Computed values

Compound & Symmetry & Theory & Remark & E_f [eV atom⁻¹] & lab value \\
\hline
YSF & P-6m2, no. 187 & RPA@r²SCAN & - & -3.3 & - \\
NiAs-type BeS & - & r²SCAN+rVV10 & - & -0.7 & BeS (F-43m): formation enthalpy = -233 kJ/mol (298 K, thermochemical tables) \\
vacancy-ordered double perovskite Cs2PbCl6 & - & HSE06 & - & -1.4 & - \\
Rb2K2SrCa3Sb4 & Fmm2, no. 42 & PBEsol & - & -0.8 & - \\
CdSn3Te4 & P4/mmm, no. 123 & r²SCAN & - & -0.3 & - \\
Cu4PtAl5 & P4/mmm & LDA & doubtful: it includes the strain energy of another functional's geometry & -0.3 & - \\
Ag3VTe4 & P-43m, no. 215 & LDA & - & -0.1 & - \\
Pd3Si2 & R-3m, no. 166 & PBEsol & - & -0.5 & - \\